DFT results

1. tetragonal spinel Cu2GeO4: r2SCAN total magnetic moment per atom 0.00 μ_B/atom
2. (310) GeTc2O6 surface (space group Pbcn, orthorhombic): r2SCAN ionization potential 6.33 eV
3. (100) Nb3Pd surface (space group Pm-3n, cubic): r2SCAN work function 4.09 eV
4. ordered Ga1.5Al0.5O3 (space group Cm, monoclinic): r2SCAN calculated minimum direct band gap 3.51 eV; vs expt.: Ga1.5Al0.5O3 (alloy, monoclinic beta, C2/m): band gap = 5.15 eV (film, XPS energy loss onset)
5. Sr2YMnO5 (space group Cmcm, orthorhombic): r2SCAN+U volume per atom 15.1 Å^3/atom
6. NaRh2NbO6 (space group P21/m, monoclinic): r2SCAN+rVV10 calculated density 6.54 g/cc, formation energy ΔEcp relative to the most competing phases 34 meV per atom, crystal binding energy relative to isolated atoms 5.49 eV atom⁻¹
7. Co3Rh5 (space group Amm2, orthorhombic): r2SCAN shear modulus G 108 GPa, Young's modulus (Y) 282 GPa
8. Cu2MnHfS4 (space group P21/c, monoclinic): r2SCAN+rVV10 total magnetic moment per atom 0.00 μ_B/atom